Crystal  Space group  Method  Remark  ω_max(Γ) [cm⁻¹]  expt.
HoTiSi  P4/nmm, No. 129  r²SCAN  without LO-TO splitting  320  -
thiogallate-type CdAl2S4  -  r²SCAN  without LO-TO splitting  449  highest zone-centre phonon = 449 cm⁻¹ (single crystal, Raman scattering)
SrMg14FeO16  Pmmm  r2SCAN+U  without LO-TO splitting  705  -
YScTeO6  P-31c, No. 163  r²SCAN  without LO-TO splitting  734  -
CsDyS2  R-3m, No. 166  r2SCAN+rVV10  without LO-TO splitting  280  -
C12H8S4  P-1, No. 2  r2SCAN+rVV10  without LO-TO splitting  3183  -
rutile-type CaBr2  -  r2SCAN+rVV10  has imaginary modes; without LO-TO splitting  212  -
Cr(Se2O5)(HSeO3)  Pnma, No. 62  r2SCAN+U  without LO-TO splitting  3652  -
Cs2V2O6·H2O  Pbcm  r²SCAN  without LO-TO splitting  3529  -
AgAlSnTe4  I-4  r2SCAN+rVV10  without LO-TO splitting  315  -
AgTaO3  P4/mbm, No. 127  r²SCAN  has imaginary modes; without LO-TO splitting  887  -
Cu3TaTeSe3  R3m, No. 160  r²SCAN  without LO-TO splitting  278  -
CuMg30AlO32  P4/mmm  r²SCAN  without LO-TO splitting  650  -
Cr2B  I4/mcm  r²SCAN  has imaginary modes; without LO-TO splitting  671  -
PbC12N4H10Cl2  P-1, No. 2  r2SCAN+rVV10  without LO-TO splitting  3191  -
ZnMnO2  I-42d  r2SCAN+U  without LO-TO splitting  530  -
BaBi6O4(PO4)4  P-1, No. 2  r²SCAN  without LO-TO splitting  1052  -
Y3VO6  Cmc21, No. 36  r2SCAN+U  without LO-TO splitting  642  -
Ba2CoRuO6  C2/m, No. 12  r2SCAN+U  without LO-TO splitting  711  -
Ba7Cl2F12  P-6, No. 174  r²SCAN  without LO-TO splitting  340  -
AgTiF5  Immm, No. 71  r²SCAN  has imaginary modes; without LO-TO splitting  620  -
SrNiTi(PO4)3  R3, No. 146  r2SCAN+U  has imaginary modes; without LO-TO splitting  1185  -
La6Al2GeS14  P3, No. 143  r²SCAN  without LO-TO splitting  485  -
Cr4V2O9  P-3c1, No. 165  r2SCAN+U  without LO-TO splitting  701  -
SrCaMnGaO5  C2, No. 5  r2SCAN+U  without LO-TO splitting  770  -
BaZn(SeO3)2  P21/c  r²SCAN  without LO-TO splitting  862  -
EuBi2S4  Pnma, No. 62  r²SCAN  without LO-TO splitting  292  -
1T'-TaTe2  C2/m, No. 12  r2SCAN+rVV10  has imaginary modes; without LO-TO splitting  229  -
CoGaGe  P4/nmm, No. 129  r²SCAN  without LO-TO splitting  282  -
ZnBeTe2  Cm  r2SCAN+rVV10  without LO-TO splitting  470  -
La3Ru  Pnma, No. 62  r²SCAN  without LO-TO splitting  143  -
Y2CoPdO6  P21/c, No. 14  r2SCAN+U  without LO-TO splitting  591  -